{"compound": "O6SnSr2Zr", "space_group": "Amm2", "system": "at 8 GPa", "method": "HSE06@PBE", "calculated band gap Eg [eV]": 4.6}
{"compound": "MnNi", "space_group": "R-3m", "system": "on the lattice of RuNi", "method": "revTPSS", "net spin moment [μ_B/atom]": 2.0}
{"compound": "AlPt", "space_group": "P4/mmm", "method": "TPSS", "density of electronic states g(E) within roughly 0.4 eV on either side of the Fermi level [states/eV per atom]": 0.332}
{"compound": "CdHg4S5", "space_group": "R3m", "method": "PET-OMAD-S (machine-learned potential)", "elastic stiffness c44 [GPa]": 12.00}
{"compound": "CdSSeZn", "space_group": "P3m1", "system": "at 4 GPa", "method": "MACE-MPA-0+D3(BJ) (machine-learned potential)", "volume per atom [A^3/atom]": 22}
{"compound": "NiO", "space_group": "Fm-3m", "method": "DFT-PBE", "remark": "doubtful; without LO-TO splitting", "highest-frequency Γ mode without LO–TO splitting [1/cm]": 333, "experiment": "highest zone-centre phonon 399 cm⁻¹ (at room temperature, by infrared reflectivity, on a single crystal)"}
{"compound": "O3ZnZr", "space_group": "Pm-3m", "system": "at 6 GPa", "method": "rSCAN", "remark": "doubtful", "density of electronic states g(E) within roughly 0.2 eV on either side of the Fermi level [states/eV per atom]": 0.123}
{"compound": "FeSn2", "space_group": "P4/mmm", "method": "MACE-MPA-0 (machine-learned potential)", "remark": "without LO-TO splitting", "highest-frequency Γ mode without LO–TO splitting [1/cm]": 175}
{"compound": "GeSb2Se2Te2", "system": "atomically thin sheet, -0.75% biaxial strain in its plane", "method": "TPSS", "calculated direct band gap [eV]": 0.706}
{"compound": "Ga3AlO6", "space_group": "Cm", "system": "+1% uniaxial strain along [010]", "method": "DFT-PBEsol", "remark": "doubtful", "directional harmonic mean hole mass ⟨1/mh*⟩⁻¹ [m_e]": 3.284}
{"compound": "As2Ge2Te5", "space_group": "P-3m1", "method": "DFT-HSE06", "calculated direct band gap [eV]": 0.622}
{"compound": "AgNaO", "space_group": "I4/mmm", "method": "HSE06@PBE", "calculated direct band gap [eV]": 2.577}